Simulation summary

crystal  space group  method  volume [Å³ per atom]  experimental value
Ti6CN2  P42/mnm  r²SCAN  13  -
Bi2Pb5S8  P-3m1  r²SCAN  27  -
CoCu8Sr7O16  Cm  r2SCAN+U  13  -
Mo3Nb8OsO32  P1  r²SCAN  14  -
TaFeP  Pnma  r²SCAN  12  -
CdMnCr4S8  F-43m  r²SCAN  19  -
TcBe35O36  Cm  r²SCAN  7  -
SnZnSrSe4  Ama2  r²SCAN  29  -
InSiTe3  P-31m  r2SCAN+rVV10  31  -
GaGeSe  R-3m  HSE  26  -
Ac2AsTe  Pmmn  r2SCAN+rVV10  35  -
Ta2Zn3O8  C2/c  r2SCAN+rVV10  12  volume = 12.26 Å³/atom (diffraction)
PuAl2Ge  P4/mmm  r²SCAN  19  -
SrGe4O9  P321  HSE  13  volume = 12.60 Å³/atom (293 K, diffraction)
Hf2RbSe6  Immm  r²SCAN  26  -
Be4CdTe5  I-4m2  r2SCAN+rVV10  25  -
Al6NiLa  P4/mmm  r²SCAN  19  -
In2Zr5C3  R-3m  r²SCAN  17  -
CrNi2Se4  Cm  r²SCAN  18  -
Co6Ca6IBr2  P-6m2  r²SCAN  23  -
alpha-MoMnO4  C2/m  r2SCAN+U  14  volume = 14.23 Å³/atom (diffraction)
AlAs3O6  Cc  r2SCAN+rVV10  15  -
Lu7Y8CoO32  Cm  r²SCAN  12  -
CuLiO  I4/mmm  r²SCAN  11  volume = 11.50 Å³/atom (diffraction)